Simulation summary

In experiments on Si0.5Ge0.5 (diamond-type random alloy, Fd-3m), the highest zone-centre phonon is 490 cm⁻¹ (film, 300 K, Raman scattering). GFN1-xTB (tight binding) gives ordered Si₀.₅Ge₀.₅ (space group P6₃/mmc, #194) (remark: without LO-TO splitting) a top zone-centre optical mode of 208 cm^-1.

vdW-DF gives the niobium tungsten telluride NbWTe₄ (space group P6̄m2, #187) (remark: without LO-TO splitting) a top zone-centre optical mode of 233 cm^-1.

MACE-MPA-0 (machine-learned potential) gives B11 TiAg (remark: without LO-TO splitting) a top zone-centre optical mode of 281 cm^-1.

Experiment gives unstrained SnS2 (P-3m1) a highest zone-centre phonon of 339 cm⁻¹ (single crystal, room-temperature far-infrared reflectivity). PBE+D3(BJ) gives 2H-SnS2 (space group P-3m1) (+3% shear strain between [11-20] and [1-100]) (remark: without LO-TO splitting) a top zone-centre optical mode of 335 cm^-1.

PBE+D3(BJ) predicts that WSTe (space group R3m, #160) ((0001) biaxial strain, ε_∥ = +1%, ε_⊥ = 0) (remark: without LO-TO splitting) has a top zone-centre optical mode of 388 cm^-1.

DFT-LDA predicts that Sr2ZrPbO6 (space group P4/mmm) (on the lattice of Ba2ZrPbO6) (remark: without LO-TO splitting) has a top zone-centre optical mode of 761 cm^-1.

GGA-PBEsol predicts that Tl (space group P6₃/mmc, #194) (biaxially strained by -0.5% in the (0001) plane) (remark: doubtful: the k-mesh, or the interpolation on it, may be too coarse; without LO-TO splitting) has a top zone-centre optical mode of 88 cm^-1.

GGA-PBEsol predicts that GeSi₂ (space group P3̄m1, #164) (biaxially strained by +3.6% in the (0001) plane) (remark: without LO-TO splitting) has a top zone-centre optical mode of 477 cm^-1.

GFN1-xTB (tight binding) predicts that ordered InP₀.₂₅As₀.₇₅ (space group Pmm2, #25) (biaxially strained by +3.6% in the (001) plane) (remark: without LO-TO splitting) has a top zone-centre optical mode of 319 cm^-1.

PET-MAD-S 1.6+D3(BJ) (machine-learned potential) gives Sc₂InGaB₂N₆ (space group C2, #5) (remark: without LO-TO splitting) a top zone-centre optical mode of 1708 cm^-1.

Measurements on PtS2 (P-3m1) find a highest zone-centre phonon of 343 cm⁻¹ (film, Raman). PET-MAD-S 1.6+D3(BJ) (machine-learned potential) predicts that the platinum sulfide PtS₂ (space group P3̄m1, #164) (biaxially strained by +1.6% in the (0001) plane) (remark: doubtful: it relaxed to a cell whose proportions differ from the given one's by over 8%; without LO-TO splitting) has a top zone-centre optical mode of 342 cm^-1.

SevenNet-l3i5 (machine-learned potential) gives the chromium gallium oxide Cr₃GaO (space group Pm3̄m, #221) (remark: without LO-TO splitting) a top zone-centre optical mode of 524 cm^-1.